Computed values

compound & space group & system & theory & remark & energy of formation [eV/atom] & measured \\
\hline
HfTiVN$_3$ & P3m1 & - & MS2 & doubtful: it includes the strain energy of another functional's geometry & -1.55 & - \\
WGePbO$_6$ & P2 & - & PBEsol & - & -1.67 & - \\
ordered PtS$_{1.25}$Se$_{0.75}$ & Pm & - & r2SCAN & doubtful: it includes the strain energy of another functional's geometry & -0.43 & - \\
ordered Hf$_{0.5}$Zr$_{0.5}$N & P3m1 & - & PET-MAD-S 1.6 (machine-learned potential) & - & -1.95 & - \\
LaFeO3 & R-3c & spins ferromagnetic & PBEsol & - & -2.51 & LaFeO3 (Pnma): formation enthalpy -1351 kJ/mol, or -2.801 eV/atom (compiled experimental thermochemistry) \\
WS$_3$ & Pm$\bar{3}$m & - & PET-OMat-S (machine-learned potential) & doubtful: it includes the strain energy of another functional's geometry & 0.00 & - \\
B$_2$NSb & P$\bar{6}$m2 & - & LDA & doubtful: it includes the strain energy of another functional's geometry & 1.57 & - \\
Sn2CTe6 & C222 & - & RPBE & doubtful: it includes the strain energy of another functional's geometry & 0.36 & - \\
Na$_6$SbBi & P$\bar{6}$m2 & - & PBE+D3(BJ) & - & -0.44 & - \\
Hf3Si5C4Ge4 & Pm & - & PBE & doubtful: it includes the strain energy of another functional's geometry & 0.03 & - \\
Ni$_2$CuPb & P3m1 & - & r2SCAN & - & 0.22 & - \\
Au$_3$Bi$_3$In$_2$Sn & P3m1 & - & vdW-DF-cx & - & -0.03 & - \\
In$_4$AsN$_3$ & Cm & - & LDA & doubtful: it includes the strain energy of another functional's geometry & 0.01 & - \\
Cs$_2$CoSiO$_4$ & Cmc2$_1$ & ferromagnetic order & PBEsol & - & -1.95 & - \\
Ti$_7$IrSi$_8$ & Pm & - & PBEsol & - & -0.77 & - \\
M'-type GdTaO$_4$ & - & - & PBE+U & - & -3.70 & - \\